Simulation summary

NaLuO2 [R-3m] | PBE0@PBE | calculated electronic band gap 6.36 eV
BN [P63/mmc] | r2SCAN | calculated electronic band gap 4.22 eV; vs expt.: band gap = 6.4 eV (hexagonal, approximate)
ordered Ta0.5Nb0.5S1.5Se0.5 [P3m1], biaxial ε_∥ = -0.8%, (0001) plane | LDA (VWN) | calculated electronic band gap 0.00 eV
VNI [Cmmm], external pressure of 6 GPa | HSEsol | calculated electronic band gap 0.00 eV
LaPd2Si2 [I4/mmm] | LDA | calculated electronic band gap 0.00 eV; vs expt.: band gap = 0 eV (a metal, no gap)
Pb2TiSnO6 [Amm2] | PBE0 | calculated electronic band gap 4.13 eV
TaVNb2O10 [P1], biaxial ε_∥ = -1.5%, (010) plane | PBE | calculated electronic band gap 1.59 eV
ordered Ga0.5Al1.5O3 [R32] | PW91 | calculated electronic band gap 4.85 eV; vs expt.: Ga0.5Al1.5O3 (alloy, R-3c): band gap = 7.88 eV (film, XPS energy-loss onset)
SnCl4 [P2/c], biaxial ε_∥ = +1.6%, (001) plane | HSE06@PBE | calculated electronic band gap 3.78 eV
La2ScAlO6 [P4/mmm] | HSE06 | calculated electronic band gap 4.36 eV
Zr2CN [R-3m], under biaxial strain of +1% in the (0001) plane, other dimensions fixed | rev-vdW-DF2 | calculated electronic band gap 0.00 eV
zinc-blende CdSe [F-43m], +1.5% strain applied along the [001] axis | PBE | calculated electronic band gap 0.46 eV; vs expt.: unstrained CdSe (zincblende, F-43m): band gap = 1.7 eV (300 K)
ordered Zr0.25Ti0.75O2 [C222] | WC | calculated electronic band gap 2.26 eV
ordered Ge0.5Si0.5O2 [Cmmm], -1.2% strain applied along the [001] axis | PBEsol+D3(BJ) | calculated electronic band gap 3.03 eV
ordered Hf0.75Zr0.25S1.5Se0.5 [Cm], biaxial ε_∥ = +2.4%, (100) plane | PBE0@PBE | calculated electronic band gap 2.24 eV
ordered CsAl0.5Ga0.5S2 [C2], biaxial ε_∥ = -1.2%, (001) plane | HSE06@PBE | calculated electronic band gap 4.35 eV